DFT results

With SCAN, we obtain for AgInSe₂ (space group I4/mcm) (remark: doubtful: it includes the strain energy of another functional's geometry) a ΔE_f of -0.27 eV per atom. As measured, AgInSe2 (I-42d) has a formation enthalpy of -241.8 kJ/mol.
With DFT-PBEsol, we obtain for Sn2PbSi (space group P3m1) a cell volume per atom of 31.9 Å³ per atom.
With DFT (LDA), we obtain for GeSi₄C₅ (space group I4̄) a ΔE_f of -0.13 eV per atom.
Calculations on Sn₂GePb (space group P3m1) with PET-OMAD-S (machine-learned potential) yield a c44 of 11.04 GPa, a Poisson's ratio (Voigt–Reuss–Hill average) of 0.342, a polycrystalline longitudinal sound velocity of 3.022 km s⁻¹, a v_t (polycrystal) of 1.480 km s⁻¹ and a Debye temperature derived from elastic moduli of 154.2 K.
Calculations on GeGa2Te4 (space group R-3m) with rev-vdW-DF2 yield a cell parameter a of 4.094 Å, a cell length c of 39.12 Å, a ρ_calc of 6.339 g/cm³, a nearest-neighbor distance averaged over all atoms of 2.815 Å, a min. Ga–1NN distance of 2.743 Å and a maximum first-shell Ga–neighbour separation r_max of 3.064 Å.
Calculations on ZrGeN₂ (space group P4/mmm) with MACE-MPA-0 (machine-learned potential) yield a cell volume per atom of 12.3 Å³ per atom.
With HSE06@PBE, we obtain for SiCO₄ (space group P2) (ε_biax = +1.5% in the (001) plane) a calculated bandgap energy of 8.49 eV.
Calculations on thiospinel MnCr₂S₄ with DFT-PBEsol (remark: not the ground state) yield a cell volume per atom of 17.7 Å³ per atom. Measurements on it find a volume of 18.45 Å³/atom (diffraction).